Calculated properties

Ag1 Hf1 Ti1 (P4/mmm)
functional: MACE-MPA-0 (machine-learned potential)
elastic Debye temperature: 267.3 K

D03 Fe3Ge
functional: MACE-MPA-0 (machine-learned potential)
volume: 12.0 Å³/atom
observed: Fe3Ge (P63/mmc): volume = 12.21 Å³/atom (diffraction)

Mg2 Pd9 Sc1 (R-3m), 12 GPa
functional: r2SCAN
change in volume: -6.860 %

Ag4In3Sn3 (P3m1)
functional: PET-OMat-S (machine-learned potential)
remark: without LO-TO splitting
highest zone-center phonon: 149 cm-1